DFT results

| formula | symmetry | system | functional | remark | result | measured |
|---|---|---|---|---|---|---|
| ScGaF₆ | R3̄ | - | GGA-PBEsol | - | formation energy -3.3 eV/atom | - |
| TiSiC2 | R3m | +2% biaxial strain in the (0001) plane, other dimensions held | r²SCAN | - | lowest optical phonon at the zone centre (negative if imaginary) 96.74 cm⁻¹; mean electronic relative permittivity 11.91; long-wavelength refractive index (mean over directions) 3.452 | - |
| hexagonal dinickel phosphide | - | - | GGA-PBEsol | - | volume 11 Å³/atom | volume = 11.17 Å³/atom (diffraction) |
| Na₂GeBr₃Cl | Amm2 | - | revTPSS | doubtful | mean electron effective mass 0.71 m_e | - |
| Ge₇C | Amm2 | -0.8% biaxial strain in the (001) plane | DFT-LDA | - | volume 19 Å³/atom | - |
| Ti2RuMoN4 | P-6m2 | on the lattice of Ti2NbMoN4 | HSE | - | calculated band gap 0.0 eV | - |
| Sr₂ZnTe₂F₂ | P4̄m2 | +1.2% biaxial strain in the (100) plane | r2SCAN+D3(BJ) | - | mean electronic relative permittivity 5.140; long-wavelength refractive index (mean over directions) 2.267 | - |
| PdO₂ (palladium dioxide) | P6₃mc | - | rev-vdW-DF2 | doubtful: two programs disagree under rev-vdW-DF2 | lattice thermal conductivity along the c axis at 300 K 3.337 W/(m K) | - |
| Ag₄CuAu₃P₄ | I4̄2m | - | HSE | - | volume 18 Å³/atom | - |
| In₃GaN₄ | I4̄2m | +3% biaxial strain in the (001) plane | HSE | - | calculated band gap 0.8 eV | - |
| Li₂GeI₄ | C2/m | - | GGA-PBEsol | - | mean electron effective mass 0.27 m_e | - |
| GeHgSeTe | P-6m2 | - | r2SCAN+rVV10 | - | volume 34 Å³/atom | - |
| TiPt₂In | Fm3̄m | - | r2SCAN+rVV10 | - | density of states within about 0.2 eV of the Fermi level 0.737 states/eV per atom; mean Fermi velocity 4.368 10⁵ m/s | - |
| CdPbSSe | R3m | - | r²SCAN | - | hole mass (harmonic mean over directions) 0.768 m_e | - |
| NaMgBN₂ | I4̄m2 | - | OFR2 | - | mean electron effective mass 0.44 m_e | - |
| WMo₂ | P1̄ | -1.5% biaxial strain in the (010) plane | EAM (force field) | without LO-TO splitting | highest zone-center phonon frequency 284 cm-1 | - |
| NbInGa | Cmcm | - | GGA-PBEsol | - | volume 18 Å³/atom | - |
| MgSe (magnesium selenide) | R3m | +1% uniaxial strain along [1-100] | PET-MAD-S 1.6 (machine-learned potential) | - | volume 26 Å³/atom | - |
| B₃AlP₃As | Pmm2 | - | HSE | - | volume 14 Å³/atom | - |
| CaZrP₂ | R3̄m | - | HSE | doubtful: it includes the strain energy of another functional's geometry | formation energy -1.4 eV/atom | - |
| Cs₂KCo₃Se₆ | C2/m | - | GGA-PBEsol | - | transverse speed of sound in a polycrystal 2.346 km/s; elastic Debye temperature 276.9 K | - |
| TiIr7 | Fm-3m | -2% biaxial strain in the (001) plane | HSE | without LO-TO splitting | highest zone-center phonon frequency 235 cm-1 | - |
| Rh (metallic rhodium) | P6₃/mmc | +2% biaxial strain in the (0001) plane | PBEsol+DMFT | - | largest lasting moment of a d shell in the paramagnet 0.161 μB; largest instantaneous moment of a d shell 1.337 μB; mass enhancement of the quasiparticles 1.251 | - |
| MgS₂ | Pnnm | - | PBEsol on HSE06 bands + SOC | - | electron mobility at 300 K (mean over directions) 38.21 cm²/(V s); hole mobility at 300 K (mean over directions) 20.99 cm²/(V s) | - |
| HgZnSe₂ | P4̄m2 | at 1.5 GPa | GGA-PBEsol | - | lowest optical phonon at the zone centre (negative if imaginary) 32.75 cm⁻¹; mean lattice thermal conductivity at 300 K 2.158 W/(m K); lattice thermal conductivity across the c axis at 300 K 2.422 W/(m K); lattice thermal conductivity along the c axis at 300 K 1.630 W/(m K); mean lattice thermal conductivity at 300 K with a single isotope of each element 2.177 W/(m K) | - |
| Rb2CdSnBr6 | R3 | - | PBEsol+D3(BJ) | doubtful: it includes the strain energy of another functional's geometry | formation energy -1.4 eV/atom | - |
| Li₂PbGeSeS₃ | Cm | - | GW (G0W0 from r2SCAN) | doubtful: the result may have an error that comes from the set-up or the analysis | calculated band gap 2.9 eV | - |
| phi-AgIn2 | I4/mcm | at 1 GPa | GGA-PBEsol | - | volume 21 Å³/atom | AgIn2 (I4/mcm) at ambient pressure: volume = 22.17 Å³/atom (diffraction) |
| VRhZn | P4/nmm | -1% biaxial strain in the (001) plane | r²SCAN | - | strain normal to the (001) plane 1.370 % | - |
| L12 PtNi₃ | Pm3̄m | +1.5% biaxial strain in the (001) plane | MEAM (force field) | without LO-TO splitting | highest zone-center phonon frequency 275 cm-1 | - |
| Mg4VO5 | I4/m | - | r²SCAN | not the ground state | mean electron effective mass 0.37 m_e | - |
| NaIH6 | R-3m | - | PET-MAD-S 1.6+D3(BJ) (machine-learned potential) | doubtful: it relaxed to a cell whose proportions differ from the given one's by over 8%; without LO-TO splitting | highest zone-center phonon frequency 1637 cm-1 | - |